Simulation summary

* gamma-gallium monoselenide, uniaxial strain ε = +2.4% along [1-100]: rev-vdW-DF2 volume 25 Å³/atom; vs measured: unstrained GaSe (P63/mmc): volume 24.24 Å³/atom (diffraction)
* LuCuCd (No. 194): r2SCAN+SOC volume 20 Å³/atom